Simulation summary

| compound | symmetry | system | experimental value | theory | remark | result |
|---|---|---|---|---|---|---|
| SrPtAs | Fdd2 | - | SrPtAs (P63/mmc): band gap = 0 eV (a metal, no gap) | mBEEF | - | calculated VBM–CBM gap 0.00 eV |
| Ir1 Mn1 Sn1 Ti1 | F-43m, No. 216 | - | - | HSE | - | calculated VBM–CBM gap 1.26 eV |
| Ti2SiC | P4/mmm | - | - | WC | - | calculated VBM–CBM gap 0.00 eV |
| cobalt disilicide (CoSi2) | I4/mcm, No. 140 | - | - | PBEsol+DMFT | - | maximum long-time d-shell magnetic moment in the paramagnetic phase 0.036 μB; largest instantaneous d-shell magnetic moment 1.321 μB; quasi-particle mass in units of the bare band mass 1.150 |
| Bi2 O6 S1 | Ccce, No. 68 | - | - | GGA-PBEsol | - | Debye temperature from elastic constants 337.5 K |
| Co3 Ta1 Ti4 | P4/mmm, No. 123 | +1.6% uniaxial strain along [110], other dimensions held | - | WC | - | density of states within about 0.2 eV of the Fermi energy 1.037 states/eV per atom |
| half-Heusler TiIrSb | - | -2.4% uniaxial strain along [110] | unstrained TiIrSb (F-43m): smallest direct gap = 2.4 eV (powder, diffuse reflectance) | DFT-LDA | - | calculated minimum direct band gap 1.582 eV |
| Nb1 O8 P2 Sr1 | C2/m, No. 12 | - | - | HSE | - | ΔEf -2.64 eV per atom |
| Au1 Ca2 Cu1 | Fm-3m, No. 225 | - | - | vdW-DF-cx | - | ΔEf -0.39 eV per atom |
| Cu2 Mg3 Rh1 | P-3m1, No. 164 | - | - | AM05 | - | density of states within about 0.2 eV of the Fermi energy 0.391 states/eV per atom |
| C1 Hf1 N1 V1 | P4/nmm, No. 129 | - | - | MACE-MPA-0 (machine-learned potential) | - | bulk elastic modulus 260 GPa |
| Sr2CrNbO6 | C2/m | - | - | PET-OMat-S+D3(BJ) (machine-learned potential) | not the ground state | average volume per atom 12.5 Å^3/atom |